{"formula": "NbFeSb", "sg": "No. 216", "case": "-3% biaxial strain parallel to (001)", "xc": "M11", "theoretical E_gap [eV]": 5.72, "measured": "unstrained NbFeSb (F-43m): band gap = 0.41 eV (room-temperature FTIR reflectance)"}
{"formula": "CdIn4P4Se", "sg": "No. 160", "xc": "M06-2X", "theoretical E_gap [eV]": 3.59}
{"formula": "HgSiF6", "sg": "R-3", "xc": "LDA", "theoretical E_gap [eV]": 2.91}
{"formula": "ordered In0.5Ga0.5S0.5Te0.5", "sg": "No. 164", "xc": "HSE06+D3(BJ)", "theoretical E_gap [eV]": 0.47}
{"formula": "Li2BaP2", "sg": "I4/mmm", "xc": "MN15", "theoretical E_gap [eV]": 2.04}
{"formula": "ScLiS2", "sg": "R3m", "xc": "mBJ", "theoretical E_gap [eV]": 2.50}
{"formula": "KCdSbBrCl5", "sg": "No. 1", "xc": "HSE06", "theoretical E_gap [eV]": 4.19}
{"formula": "alpha-PbO", "sg": "No. 129", "xc": "rVV10", "theoretical E_gap [eV]": 1.20, "measured": "band gap = 1.92 eV (α-PbO litharge, tetragonal)"}
{"formula": "RhCu5", "sg": "No. 65", "case": "+5.4% [100]/[001] shear strain", "xc": "HSE12s", "theoretical E_gap [eV]": 0.00}
{"formula": "BaSrAuP", "sg": "No. 216", "xc": "r²SCAN", "theoretical E_gap [eV]": 0.87}
{"formula": "Ti2IrPtGe2", "sg": "No. 115", "xc": "HSEsol", "theoretical E_gap [eV]": 0.00}
{"formula": "PbC2N2S2", "sg": "No. 15", "xc": "HSE06", "theoretical E_gap [eV]": 3.49}